Calculated properties

Compound & Symmetry & System & Functional & Remark & Result & measured \\
\hline
fcc copper & - & at 4.5 GPa & r2SCAN & - & phonon-limited resistivity at 300 K 2 μΩ cm & Cu (Fm-3m) at ambient pressure: resistivity 1.724 μΩ cm (293 K) \\
rock-salt hafnium(III) nitride & - & - & PBEsol & - & density of states within about 0.4 eV of the Fermi level 0.296 states/eV per atom; Drude plasma energy (mean over directions) 9.318 eV; resistivity times mean free path, ρλ (mean over directions) 6.507 10⁻¹⁶ Ω m² & HfN (Fm-3m): plasma energy 7.3 eV (film, 295 K, Drude-Lorentz fit to published optical spectra) \\
WC-type niobium(III) nitride & - & +2% uniaxial strain along [11-20] & PBEsol & - & lattice constant c 2.850 Å; density 8.241 g/cm³; mean distance to the nearest neighbour 2.211 Å; shortest distance from Nb to its first shell of neighbours 2.211 Å; longest distance from Nb to its first shell of neighbours 2.229 Å; mean transverse strain -0.444 % & unstrained NbN (WC type, P-6m2): a = 2.95, c = 2.772 Å (N-deficient, NbN0.80-NbN0.90); unstrained NbN (rock salt (B1), Fm-3m): density 8.48 g/cm³ (X-ray density) \\
YGaN$_2$ & P$\bar{4}$m2 & - & PBE & without LO-TO splitting & highest zone-center phonon 584 cm⁻¹ & - \\
GeSi$_5$ & I$\bar{4}$m2 & - & PBE & - & volume 21 Å³ per atom & - \\
TiAgCuRu & P4mm & - & PBE & doubtful: it includes the strain energy of another functional's geometry & formation energy -0.1 eV per atom & - \\
TiHfCN & P4/mmm & - & PBEsol & - & volume 11 Å³ per atom & - \\
MgZnSe2 & P63mc & - & PBE & - & formation energy -1.0 eV per atom & - \\
KO$_3$Br & R3m & +3.6% biaxial strain in the (0001) plane & LDA & - & volume 16 Å³ per atom & unstrained KO3Br (R3m): volume 16.95 Å³/atom (diffraction) \\
cubic cadmium(II) selenide & F$\bar{4}$3m & at 4.5 GPa & PBEsol & without LO-TO splitting & highest zone-center phonon 191 cm⁻¹ & CdSe (zincblende, F-43m) at ambient pressure: zone-centre TO phonon 169 cm⁻¹ (300 K) \\
B$_2$AsSb & P$\bar{4}$m2 & - & PBE+SOC & - & calculated smallest direct gap 0.817 eV & - \\
PbSi$_3$O$_8$ & Immm & - & r2SCAN & - & density 6.242 g/cm³; mean distance to the nearest neighbour 1.811 Å; lattice constant a 5.751 Å; lattice constant b 6.074 Å; lattice constant c 6.388 Å; mean distance from Pb to its 6 nearest neighbours 2.070 Å & - \\
rock-salt rubidium fluoride & Fm$\bar{3}$m & at 3 GPa & PBE & doubtful & hole mass (harmonic mean over directions) 2.627 m_e & - \\
Mo$_3$Al & Pm$\bar{3}$m & - & vdW-DF2 & - & volume 17 Å³ per atom & - \\
VWC & I$\bar{4}$m2 & - & PBEsol & - & bulk modulus 249 GPa & - \\
W$_2$Si$_3$ & I4/mmm & on the lattice of W2Al3 & PBEsol & - & density of states within about 0.2 eV of the Fermi level 0.625 states/eV per atom; Drude plasma energy (mean over directions) 4.922 eV; Drude plasma energy (in the basal plane) 4.709 eV; Drude plasma energy (along c) 5.322 eV; resistivity times mean free path, ρλ (mean over directions) 10.45 10⁻¹⁶ Ω m²; resistivity times mean free path, ρλ (in the basal plane) 10.74 10⁻¹⁶ Ω m² & - \\
HfTaC$_2$ & P4/mmm & - & r2SCAN & - & density of states within about 0.4 eV of the Fermi level 0.238 states/eV per atom & - \\
CoCuAl$_3$ & P3m1 & - & PBEsol & - & volume 14 Å³ per atom & - \\
wurtzite SiGe & P6$_3$mc & -1.6% biaxial strain in the (0001) plane & GFN1-xTB (tight binding) & - & calculated band gap 0.4 eV & Si0.5Ge0.5 (alloy, amorphous): optical gap 1.45 eV (film, hydrogenated a-Si,Ge:H, about 50 at.% Ge, glow discharge, Tauc plot) \\
L12 LaPd$_3$ & - & - & PBEsol & - & electron-phonon coupling constant λ 0.119; electrons' mean free path at 300 K 26.66 nm & - \\
In$_2$AlSb$_3$ & Imm2 & - & revTPSS & - & calculated band gap 0.5 eV & - \\
211 MAX phase Ti$_2$AlC & - & -1.5% biaxial strain in the (0001) plane & PBEsol & - & strain normal to the (0001) plane 0.705 % & - \\
L12 lanthanum tristannide & - & - & PBEsol & - & formation energy -0.7 eV per atom & formation enthalpy -0.629 eV per atom (give or take 0.021, by direct calorimetry) \\
YAlN$_2$ & P3m1 & - & PET-OMAD-S (machine-learned potential) & - & formation energy -1.3 eV per atom & - \\